Simulation summary

[r²SCAN+D3(BJ)] NbOCl3 (space group P-421m): a = 10.86 Å, unit-cell edge length c = 3.880 Å; vs measured: a = 10.896, c = 3.948 Å (diffraction)
[optB88-vdW] (010) Ga2AlAs3 surface (space group Imm2), d_slab = 18.3 Å (remark: doubtful: it includes the strain energy of another functional's geometry): surface energy γ = 0.72 J/m2
[PBEsol] (11-20) wurtzite InN surface, d_slab = 5.3 Å: mean nearest-neighbor separation = 2.093 Å, film thickness (nucleus to nucleus) = 3.641 Å, separation of the closest pair of atoms = 2.066 Å
[rev-vdW-DF2] GeSb2Se2Te2 (space group R3m): a = 4.161 Å, unit-cell edge length c = 39.88 Å, D_calc = 6.075 g cm⁻³, mean nearest-neighbor separation = 2.879 Å, average interlayer spacing = 13.29 Å